DFT results

Ti4Ta2C4Sb3 in P-6m2 by r2SCAN meta-GGA → atomic volume 15.6 Å3/atom
Sr7Co16PdO32 in Pm by r2SCAN+U → atomic volume 11.0 Å3/atom
BaGa2Te4 in P422 by r2SCAN+rVV10 → atomic volume 34.8 Å3/atom
Cu3Sb in P-3 by r2SCAN meta-GGA → atomic volume 16.4 Å3/atom
ordered Hf0.5Zr1.5Pd in Fmm2 by r2SCAN meta-GGA → atomic volume 20.1 Å3/atom
ordered Ge0.1Si0.9 in R3m by HSE06+D3 → atomic volume 19.8 Å3/atom
enargite-type Cu3PSe4 by r2SCAN meta-GGA → atomic volume 20.4 Å3/atom [measured: volume = 20.45 Å³/atom (diffraction)]
Cs6Na3Cl2 in P4/mbm by r2SCAN+rVV10 → atomic volume 61.0 Å3/atom
LiBiO3 in R-3 by r2SCAN meta-GGA → atomic volume 12.4 Å3/atom
LiCdAlTe3 in Cm by HSE06 hybrid DFT → atomic volume 31.6 Å3/atom
RbKBiNbO6 in Pc by r2SCAN meta-GGA → atomic volume 14.1 Å3/atom
orthorhombic WTe2 by r2SCAN+rVV10 → atomic volume 26.4 Å3/atom
MgIn2Te4 in I-4 by r2SCAN+rVV10 → atomic volume 35.2 Å3/atom
Ba2CaSnTe4 in Pmc2_1 by HSE06 hybrid DFT → atomic volume 38.4 Å3/atom
MoSi2-type TaNi2 by r2SCAN meta-GGA → atomic volume 12.9 Å3/atom [measured: volume = 13.23 Å³/atom (diffraction)]
PdSi2 in Fm-3m by r2SCAN meta-GGA → atomic volume 16.0 Å3/atom
YCoGe in P4/nmm by r2SCAN meta-GGA → atomic volume 18.6 Å3/atom
Li2MgNi2CuAs3 in Amm2 by r2SCAN meta-GGA → atomic volume 14.4 Å3/atom
LaHf2NbC2N2 in R-3m by r2SCAN meta-GGA → atomic volume 13.0 Å3/atom
Fe11V2O4(PO4)7 in P1 by r2SCAN+U → atomic volume 11.8 Å3/atom
Pt3In2P2 in R-3m by r2SCAN+rVV10 → atomic volume 18.1 Å3/atom
Y2RhSe in R-3m by r2SCAN meta-GGA → atomic volume 23.8 Å3/atom
LiWO2 in P-1 by r2SCAN meta-GGA → atomic volume 9.3 Å3/atom
NaNiVO4 in R-3 by r2SCAN+U → atomic volume 13.5 Å3/atom